Computed values

[MS2] Nb-Mo-Al compound Nb2MoAl9 (Fmmm): density of states within about 0.4 eV of the Fermi level = 0.328 states/eV per atom
[GGA-PBEsol] rutile HfO2 (P42/mnm), +2% biaxial strain in the (001) plane (remark: without LO-TO splitting): top optical phonon = 762 cm⁻¹ [experiment: unstrained HfO2 (P21/c): highest zone-centre phonon 773 cm⁻¹ (Raman scattering)]
[GGA-PBEsol] K3Na2AgTe3 (Amm2): volume = 31 Å³ per atom
[HSE06] tin germanide (SnGe) (Pmma), at 2 GPa: computed band gap = 0.0 eV
[PET-OMAD-S (machine-learned potential)] WP2 (C2/m): volume = 14 Å³ per atom [experiment: volume 14.60 Å³/atom (diffraction)]
[LDA] Hf2TiSnSe8 (C2/m) (remark: doubtful: it includes the strain energy of another functional's geometry): energy of mixing from HfSnSe4 and HfTiSe4 in the P-3m1 structure = 25.29 meV/atom
[r2SCAN+D3(BJ)] ZrSnSe2Te2 (C2/m): computed band gap = 0.0 eV
[vdW-DF-C09] Ti-Ta-Al compound TiTaAl6 (P4/mmm): density of states within about 0.2 eV of the Fermi level = 0.281 states/eV per atom